{"compound": "Suzuki-type Na6MgCl8", "method": "r2SCAN", "remark": "without LO-TO splitting", "highest optical phonon frequency at Γ [cm⁻¹]": 279}
{"compound": "CsRbNa2(O2)2", "space_group": "P-3m1", "method": "r2SCAN", "remark": "without LO-TO splitting", "highest optical phonon frequency at Γ [cm⁻¹]": 808}
{"compound": "orthorhombic strontium nickel oxide SrNiO2", "space_group": "Cmcm", "method": "r2SCAN", "remark": "without LO-TO splitting", "highest optical phonon frequency at Γ [cm⁻¹]": 615}
{"compound": "monoclinic praseodymium scandium iridium oxide Pr2ScIrO6", "space_group": "P21/c", "method": "r2SCAN", "remark": "without LO-TO splitting", "highest optical phonon frequency at Γ [cm⁻¹]": 687}
{"compound": "B3 AlSb", "method": "r2SCAN", "remark": "without LO-TO splitting", "highest optical phonon frequency at Γ [cm⁻¹]": 314, "experimental value": "highest zone-centre phonon 319 cm⁻¹ (infrared reststrahlen reflectivity)"}
{"compound": "orthorhombic Cd3I5Br", "space_group": "Pmmn", "method": "r²SCAN+rVV10", "remark": "without LO-TO splitting", "highest optical phonon frequency at Γ [cm⁻¹]": 178}
{"compound": "orthorhombic Cs2TeSe2", "space_group": "Cmc21", "method": "r²SCAN+rVV10", "remark": "without LO-TO splitting", "highest optical phonon frequency at Γ [cm⁻¹]": 219}
{"compound": "cubic Ag3Ir(CN)6", "space_group": "Im-3m", "method": "r2SCAN", "remark": "without LO-TO splitting", "highest optical phonon frequency at Γ [cm⁻¹]": 2290}
{"compound": "monoclinic Rb3GeS3", "space_group": "C2/m", "method": "r²SCAN+rVV10", "remark": "without LO-TO splitting", "highest optical phonon frequency at Γ [cm⁻¹]": 388}
{"compound": "rhombohedral K3LiCa4(BO3)4", "space_group": "R3", "method": "r2SCAN", "remark": "without LO-TO splitting", "highest optical phonon frequency at Γ [cm⁻¹]": 1318}
{"compound": "SrBi2S4", "space_group": "R-3m", "method": "r²SCAN+rVV10", "remark": "without LO-TO splitting", "highest optical phonon frequency at Γ [cm⁻¹]": 270}
{"compound": "orthorhombic cesium sodium palladium phosphide CsNaPdP2", "space_group": "Cmcm", "method": "r²SCAN+rVV10", "remark": "without LO-TO splitting", "highest optical phonon frequency at Γ [cm⁻¹]": 509}
{"compound": "monoclinic ZrO2", "method": "r²SCAN+rVV10", "remark": "without LO-TO splitting", "highest optical phonon frequency at Γ [cm⁻¹]": 749, "experimental value": "highest zone-centre phonon 757 cm⁻¹ (monoclinic, highest Raman-active mode, Raman spectroscopy)"}
{"compound": "alpha-Ga2O3", "space_group": "R-3c", "method": "r2SCAN", "remark": "without LO-TO splitting", "highest optical phonon frequency at Γ [cm⁻¹]": 700, "experimental value": "Ga2O3 (corundum, R-3c): highest zone-centre phonon 686.7 cm⁻¹ (film, Raman scattering)"}
{"compound": "AlSnF5", "space_group": "Immm", "method": "r2SCAN", "remark": "without LO-TO splitting", "highest optical phonon frequency at Γ [cm⁻¹]": 607}
{"compound": "monoclinic silver telluride AgTe", "space_group": "P21/c", "method": "r²SCAN+rVV10", "remark": "without LO-TO splitting", "highest optical phonon frequency at Γ [cm⁻¹]": 165}